crystal; space group; functional; volume [Å³ per atom]; measured
cubic YNi₄In; #216; r²SCAN; 14.2; -
tetragonal Gd₂MgGa₂; #127; r²SCAN; 23.9; -
tetragonal KBaRuH₇; #113; r²SCAN; 14.2; -
tetragonal FeOCl (iron(III) oxychloride); #109; r2SCAN+U; 16.1; FeOCl (Pmmn): volume 16.47 Å³/atom (diffraction)